GeTe (P3m1, trigonal)
functional: r2SCAN+rVV10
atomic volume: 30.7 Å3/atom
measured: GeTe (Fm-3m): volume 27.27 Å³/atom (diffraction)

O6P2Pd (Pmna, orthorhombic)
functional: MACE-MPA-0 (machine-learned potential)
remark: without LO-TO splitting
highest phonon wavenumber at q = 0 (without LO–TO splitting): 1114 cm^-1

I2O4Pb3Se (Amm2, orthorhombic)
functional: SevenNet-0 (machine-learned potential)
lowest zone-center optical phonon frequency (negative if imaginary): 28.22 cm^-1

In6MgZr (P4/mmm, tetragonal)
functional: PBEsol
atomic volume: 22.5 Å3/atom